- Ni4 P2 Si5 V4 (space group I4/mmm): DFT-PBE magnetic moment 0.00 μB per atom
- MnSbSe2I (space group C2/m), +4.5% biaxial strain in the (001) plane: DFT-PBE lattice constant a 14.09 Å, lattice constant b 4.244 Å, lattice constant c 9.945 Å, density 5.171 g/cm³, mean distance to the nearest neighbour 2.685 Å, shortest distance from Se to its first shell of neighbours 2.609 Å; vs measured: MnSbSe2I (C2/m): a = 13.319, b = 4.036, c = 10.105 Å (153 K, X-ray diffraction, on the paper's own axes)
- N6 Nb3 Ta1 Ti2 (space group Cm), +1.2% biaxial strain in the (100) plane: DFT-PBE longest distance from Ta to its first shell of neighbours 2.240 Å, strain normal to the (100) plane -0.488 %
- eitelite Na2MgC2O6, at 5 GPa: DFT-PBE calculated band gap 4.51 eV
- N1 Y1 (space group Fm-3m), on the lattice of LuN: DFT-HSE06 calculated smallest direct gap 1.304 eV; vs measured: unstrained N1 Y1 (Fm-3m): smallest direct gap 1.45 eV (powder, optical absorption edge)
- Mo1 O12 W3 (space group P4), +2% uniaxial strain along [001], other dimensions held: SevenNet-0 (machine-learned potential) energy relative to the unstrained cell 3.057 meV/atom, uniaxial stress, positive in tension 3.206 GPa
- Mg1 O6 Sn2 Te1 (space group Fm-3m): DFT-PBEsol hole mass (harmonic mean over directions) 0.533 m_e
- O3 Sn1 Zr1 (space group Pm-3m): DFT-PBE formation energy -2.32 eV per atom